First-principles data

Compound & Space group & Case & Method & Remark & Result & measured \\
\hline
C10H10Br2N2 & P-1 & at 4 GPa & LDA & - & orientationally averaged effective hole mass (harmonic average) 2.023 m_0 & - \\
AuAg$_{2}$Bi$_{4}$ & C2/m & - & PBEsol & - & bulk modulus 72 GPa & - \\
VAu$_{2}$ & Cmcm & -1% biaxial strain parallel to (001) & PET-OMat-S (machine-learned potential) & doubtful & cell volume per atom 16.5 Å³/atom & unstrained VAu2 (Cmcm): volume = 15.93 Å³/atom (diffraction) \\
Sc$_{4}$SbTe$_{4}$ & C2/m & uniaxial [001] strain of -1% & r2SCAN & - & cell volume per atom 27.9 Å³/atom & - \\
WPd$_{2}$Se$_{6}$ & C2/m & - & HSEsol & - & electronic DOS in a window of about ±0.2 eV centered on the Fermi energy 0.455 states/eV per atom & - \\
Co$_{2}$NiSi$_{2}$ & R3m & - & PBEsol & - & bulk modulus 223 GPa & - \\
ordered SnS0.25Se0.25Te0.5 & P4/mmm, #123 & - & r2SCAN & - & cell volume per atom 29.3 Å³/atom & - \\
CaMgZnSi2 & I-4m2 & on the lattice of CaAgZnSi2 & r2SCAN & - & mean nearest-neighbour distance 2.583 Å; mean distance d$_{avg}$ of the 4 nearest atoms from the Mg site 2.555 Å & - \\
Fe$_{2}$GaSi & P4/mmm & - & vdW-DF2 & - & net magnetic moment μ 0.02 μB per atom & - \\
SbSc3S4Te2 & Cm & - & r2SCAN & - & cell volume per atom 33.2 Å³/atom & - \\
Rh$_{3}$Ru$_{5}$ & P2/m & under 6 GPa & vdW-DF2 & - & calculated electronic band gap 0.00 eV & - \\
Na$_{2}$Al$_{2}$As$_{3}$ & P2$_{1}$/c & +2.4% biaxial strain parallel to (010) & HSE06 & - & longest Al–neighbour distance in the first coordination sphere 2.580 Å; ε$_{⊥}$ (normal to the (010) plane) -0.980 % & - \\
AgGa$_{2}$S$_{3}$I & Cm & - & AK13 & doubtful & orientationally averaged effective hole mass (harmonic average) 1.723 m_0 & - \\
zinc-blende SiGe & - & - & r2SCAN & without LO-TO splitting & highest optical phonon frequency at Γ 416 cm⁻¹ & Si0.5Ge0.5 (diamond-type random alloy, Fd-3m): highest zone-centre phonon = 490 cm⁻¹ (film, 300 K, Raman scattering) \\
LaMnSiN & P4/nmm & antiferromagnetic order between adjacent (001) planes & PBEsol & - & electronic DOS in a window of about ±0.4 eV centered on the Fermi energy 0.450 states/eV per atom; maximum spin magnetic moment on a single atom 1.532 μB; energy relative to the FM-initialized state -5.75 meV per Mn atom & - \\
ScMnPt2 & P4/mmm & -3.6% biaxial strain in the (001) plane, other dimensions held & TM & - & electronic DOS in a window of about ±0.2 eV centered on the Fermi energy 0.384 states/eV per atom; mean magnitude of the group velocity on the Fermi surface 4.718 10⁵ m/s; degree of spin polarisation around E$_{F}$ -69.42 %; maximum spin magnetic moment on a single atom 3.500 μB & - \\
Au2CdSiSe4 & I-42m & - & r2SCAN & - & formation energy -0.28 eV/atom & - \\
C$_{3}$HClTe$_{3}$ & P2$_{1}$/c & under 6 GPa & r2SCAN+D3(BJ) & - & lattice constant a 3.850 Å; cell parameter along the b axis 10.97 Å; lattice parameter c 13.93 Å; density 5.138 g/cm3; mean nearest-neighbour distance 1.668 Å; minimum distance from H to its nearest neighbors 1.080 Å & - \\
Ga$_{4}$GeSb$_{2}$Te & Cm & - & r2SCAN & - & density 5.379 g/cm3; mean nearest-neighbour distance 2.546 Å; lattice constant a 12.11 Å; cell parameter along the b axis 8.574 Å; lattice parameter c 14.23 Å; cell angle beta (conventional cell) 115.1 deg & - \\
C$_{6}$H$_{8}$FNS$_{2}$ & P4$_{1}$ & - & r2SCAN+D3(BJ) & - & formation energy -0.15 eV/atom & - \\
Ru9Al & P-6m2 & -1.5% biaxial strain in the (11-20) plane & rSCAN & - & electronic DOS in a window of about ±0.2 eV centered on the Fermi energy 0.749 states/eV per atom & - \\
β-iron disilicide & - & - & HSE06 & - & calculated electronic band gap 1.65 eV & band gap = 0.81 eV (beta (orthorhombic), single crystal, 4 K, optical transmission) \\
chalcopyrite CuBSe2 & I-42d & -4.5% biaxial strain in the (001) plane & PBEsol & - & cell volume per atom 15.9 Å³/atom & - \\
PtAs2 & Pa-3 & - & HSEsol & - & calculated electronic band gap 0.58 eV & band gap = 0.5 eV (ceramic, thermal gap, approximate, resistivity vs temperature) \\